First-principles data

Pb₂SeTe (Ima2, #46), using the In₂TeSe cell parameters | r2SCAN | theoretical band gap 0.00 eV [expt.: unstrained PbSe0.5Te0.5 (alloy, Fm-3m): band gap 0.3 eV (300 K, optical gap)]
γ-O₃W, +1.5% isotropic strain within the (010) plane | HSE06 | theoretical smallest direct gap 2.489 eV [expt.: unstrained O3W (P21/c): smallest direct gap 3.5 eV (direct optical gap, photoelectrochemical)]
GeS2 (P21/c), on the lattice of SiS2 | evGW@r²SCAN | theoretical smallest direct gap 3.908 eV
Cd₂HgS₂Se (R3m, #160) | PET-OMAD-S+D3(BJ) (machine-learned potential) | formation energy -0.47 eV/atom
Co₄Ga₃Sn (R3̄m, #166) | LDA | density of states within about 0.2 eV of the Fermi level 0.650 states/eV per atom | spin polarisation near the Fermi level 19.55 % | largest spin moment on one atom 0.463 μB
Fe₄Mn (C2/m, #12), +1.2% isotropic strain within the (001) plane | MACE-MPA-0 (machine-learned potential) | energy relative to the unstrained cell 3.089 meV/atom | mean in-plane stress, positive in tension 3.574 GPa
BaHf₂O₇Zr (C2, #5), using the BaZrTi₂O₇ cell parameters | HSE06 (remark: doubtful) | hole mass (harmonic mean over directions) 2.253 m_e
S₂ScSr (P4/mmm, #123) | r2SCAN | density 3.643 g/cm³ | mean distance to the nearest neighbour 2.815 Å
Ge₃O₈Sn (C2/m, #12), uniaxial [100] strain of -1% | r2SCAN | volume 10.0 Å³/atom
CoPtNiSi3 (Pmm2) | PBEsol | lowest optical phonon at the zone centre (negative if imaginary) 91.85 cm⁻¹
RbZn2I5 (C2) | HSE06 | theoretical smallest direct gap 4.060 eV | hole mass (harmonic mean over directions) 1.058 m_e
AgAu (Pm3̄m, #221) | PBEsol | formation energy -0.01 eV/atom [expt.: Ag0.5Au0.5 (alloy, Fm-3m): formation enthalpy -0.95 kcal/mol, or -0.0412 eV/atom (solid solution)]